DFT results

Ba2 Br1 Sb1 (space group R-3m)
functional: rev-vdW-DF2
theoretical band-gap energy: 0.91 eV

Hg1 Ni1 (space group Pm-3m), -0.75% biaxial strain in the (001) plane
functional: DFT (PBEsol)
frequency of the lowest Γ-point optical mode (negative values denote imaginary frequencies): 184.2 cm^-1

C2 Nb2 Zr1 (space group Immm)
functional: DFT (PBEsol)
remark: without LO-TO splitting
highest phonon wavenumber at q = 0 (without LO–TO splitting): 626 cm^-1

Hf2Mn3Ga (space group R-3m), +1% biaxial strain in the (0001) plane
functional: PET-OMat-S (machine-learned potential)
E(ε) − E(0): 2.629 meV per atom
average in-plane stress (σxx + σyy)/2 (tensile > 0): 2.859 GPa

mercury(II) telluride (space group P3_221)
functional: PET-OMAD-S (machine-learned potential)
average volume per atom: 29.9 Å³ per atom
experimental value: HgTe (F-43m): volume = 33.70 Å³/atom (diffraction)

Hf1 O8 Sr6 (space group Fm-3m)
functional: hybrid DFT (HSE06)
frequency of the lowest Γ-point optical mode (negative values denote imaginary frequencies): 69.30 cm^-1

Cu2 Ni1 O4 Si1 (space group P2/m), -1.6% uniaxial strain along [001]
functional: DFT (r2SCAN)
remark: without LO-TO splitting
highest phonon wavenumber at q = 0 (without LO–TO splitting): 813 cm^-1

ordered Cd0.25Hg0.25Zn0.5Te (space group I-4)
functional: DFT (PBEsol)
frequency of the lowest Γ-point optical mode (negative values denote imaginary frequencies): 33.25 cm^-1
mean κ_lat (T = 300 K): 2.640 W/(m·K)
κL (⊥ c, 300 K): 2.707 W/(m·K)
lattice contribution to the c-axis thermal conductivity at 300 K: 2.505 W/(m·K)
mean phonon thermal conductivity κph at 300 K, excluding phonon-isotope scattering: 2.663 W/(m·K)

Nb6 Pd1 Rh1 (space group Pm-3)
functional: optPBE-vdW
ΔHf: -0.21 eV/atom

Ca1 Ge1 Ta1 (space group P4/nmm)
functional: DFT (r2SCAN)
average volume per atom: 21.9 Å³ per atom

ordered Ga0.75Al0.25P0.5Sb0.5 (space group R3m), +2.4% uniaxial strain along [11-20]
functional: vdW-DF2
average volume per atom: 27.8 Å³ per atom

ordered Hf1.5Zr0.5VN3 (space group P-6m2), on the lattice of Hf3ZrNb2N6
functional: SCAN
density of states within about 0.4 eV of the Fermi energy: 0.511 states/eV per atom

Ag1 Al4 Ni2 Rh1 (space group P4/mmm)
functional: HISS+SOC
theoretical band-gap energy: 0.00 eV

SrPdZnGa (space group R3m)
functional: TM
density of states within about 0.2 eV of the Fermi energy: 0.494 states/eV per atom
Fermi velocity averaged over the Fermi surface: 5.109 10⁵ m/s

B2 ScCu (space group Pm-3m)
functional: DFT (PBEsol)
average volume per atom: 16.6 Å³ per atom
experimental value: volume = 17.26 Å³/atom (diffraction)

Cu1 H6 Ir1 K2 (space group P-3m1)
functional: MACE-MPA-0+D3(BJ) (machine-learned potential)
ΔHf: -0.33 eV/atom

Pt2CuAl (space group Cmmm)
functional: DFT (PBEsol)
bulk modulus: 220 GPa

Hf3 N1 Zr1 (space group Pm-3m)
functional: DFT (r2SCAN)
average volume per atom: 18.2 Å³ per atom

Cs3 H1 O4 S1 (space group P-43m)
functional: MACE-MPA-0 (machine-learned potential)
remark: without LO-TO splitting
highest phonon wavenumber at q = 0 (without LO–TO splitting): 997 cm^-1

O8 Pd1 Sr1 V2 (space group P-3)
functional: r2SCAN+D3(BJ)
theoretical band-gap energy: 2.20 eV

Co2 Cs1 P2 (space group I4/mmm), -1.6% uniaxial strain along [001]
functional: DFT (r2SCAN)
remark: without LO-TO splitting
highest phonon wavenumber at q = 0 (without LO–TO splitting): 391 cm^-1

Ba4 Hg1 (space group I4/m)
functional: BEEF-vdW
average volume per atom: 52.3 Å³ per atom

K1 Mn1 Se2 (space group I-4m2)
functional: PET-OMat-S (machine-learned potential)
frequency of the lowest Γ-point optical mode (negative values denote imaginary frequencies): 58.47 cm^-1

Cu1 Pd2 V1 (space group P4/mmm)
functional: hybrid DFT (HSE06)
bulk modulus: 177 GPa

C4 Nb1 Si2 W1 (space group P3m1)
functional: MS-PBEl
average volume per atom: 11.9 Å³ per atom

Ba1 Fe1 P2 Rh1 (space group I-4m2)
functional: DFT (r2SCAN)
frequency of the lowest Γ-point optical mode (negative values denote imaginary frequencies): 86.23 cm^-1

Cd3 S1 Se4 Sn2 (space group Imm2), on the lattice of Zn2Cd3SSe4
functional: r2SCANh
theoretical band-gap energy: 1.37 eV

Al2 Hg1 Se2 (space group C2/m)
functional: hybrid DFT (HSE06)
theoretical band-gap energy: 1.68 eV

ordered MgSe0.4Te0.6 (space group R3m)
functional: DFT (r2SCAN)
ΔHf: -1.20 eV/atom

In1 Mo3 (space group Pm-3n)
functional: hybrid DFT (HSE06)
remark: without LO-TO splitting
highest phonon wavenumber at q = 0 (without LO–TO splitting): 247 cm^-1

SnN (space group P-62m)
functional: DFT (PBEsol)
remark: without LO-TO splitting
highest phonon wavenumber at q = 0 (without LO–TO splitting): 407 cm^-1

Br6 In2 K1 La1 (space group R3)
functional: DFT (r2SCAN)
remark: doubtful: two programs disagree under PBEsol
theoretical lowest direct bandgap: 3.256 eV